Computed values

trigonal Cs₄Au₆S₅ [P31m], at 0.5 gigapascals by r2SCAN meta-GGA → unit cell dimension a 10.31 Å, length of lattice vector c 5.266 Å, mass density 6.418 g cm⁻³, average nearest-neighbor distance 2.636 Å, shortest Au nearest-neighbour distance 2.310 Å, maximum first-shell bond length around gold 2.318 Å; vs measured: Cs4Au6S5 (P31m) at ambient pressure: a = 10.243 Å (single crystal, single-crystal X-ray diffraction)
trigonal YbSiCO [P3m1] by DFT (PBEsol) → volume per atom 15 Å³ per atom
SnF2 [Fm-3m] by DFT-LDA → lowest optical-branch frequency at the BZ center (negative for an imaginary mode) 47.01 cm⁻¹, average high-frequency dielectric constant 3.938, n_∞ (orientational average) 1.984, birefringence Δn (n_e − n_o) 0.000
cubic In₃Bi [Fm3̄m], same cell size and shape as Li₃Bi by DFT (PBEsol) → average nearest-neighbor distance 2.877 Å, average In-site bond length (8 nearest neighbors) 2.877 Å
trigonal Ga₃AlP₂As₂ [P3m1] by PW91 → computed energy band gap 0.9 eV
TiAl3-type VPd₃, +2.4% (001) biaxial strain, out-of-plane dimension fixed by DFT (PBEsol) → DOS within ~0.2 eV of E_F 0.862 states/eV per atom, mean Fermi velocity ⟨v_F⟩ 2.792 10⁵ m/s, spin polarization near the Fermi level 33.57 %, highest spin moment of any atom 0.563 μB, mean in-plane normal stress in the tension-positive convention 9.969 GPa
PdRuSi [P-62m], +2% biaxial strain in the (0001) plane, other dimensions held by DFT (PBEsol) → magnetic moment per atom 0.1 μ_B/atom
rhombohedral InGaS₂ [R3m] by DFT-LDA → computed minimum direct band gap 0.707 eV